Simulation summary

Calculations on Y₅AuCu₄ in P4/mmm with r2SCAN yield a cell volume per atom of 21 Å^3/atom. Calculations on ZrS in I4₁md with r2SCAN+SOC yield a cell volume per atom of 18 Å^3/atom. In experiments on ZrS (P4/nmm), the volume is 19.88 Å³/atom (diffraction). With AM05, we obtain for cubic SrTiO₃ in Pm3̄m a cell volume per atom of 12 Å^3/atom. Experiment gives SrTiO3 (Pm-3m) a volume of 11.85 Å³/atom (diffraction). Calculations on Ru₃Al₅ in P4/mmm with PET-OMat-S (machine-learned potential) yield a cell volume per atom of 14 Å^3/atom. Calculations on BaAuIn2Si in I4mm with PBEsol yield a cell volume per atom of 24 Å^3/atom. Calculations on CsKAg₂F₆ in I422 with r2SCAN yield a cell volume per atom of 17 Å^3/atom. With MACE-MPA-0 (machine-learned potential), we obtain for BaY₂NiO₅ in Immm (remark: not the ground state) a cell volume per atom of 14 Å^3/atom. In the lab, BaY2NiO5 (Immm) shows a volume of 13.65 Å³/atom (diffraction). With MACE-MPA-0+D3(BJ) (machine-learned potential), we obtain for Ba2LaTaO6 in C2/m a cell volume per atom of 16 Å^3/atom. Calculations on Ag₂S₃ in Fdd2 with PET-OMat-S (machine-learned potential) (remark: doubtful: it relaxed to a cell whose proportions differ from the given one's by over 8%) yield a cell volume per atom of 26 Å^3/atom. With PBEsol, we obtain for Ba₄LaO₅ in I4 a cell volume per atom of 20 Å^3/atom. Calculations on Mg2Pt5AsP in P4mm with LDA yield a cell volume per atom of 16 Å^3/atom. With PBEsol, we obtain for BiAs₃Se₃O₄ in Amm2 a cell volume per atom of 17 Å^3/atom.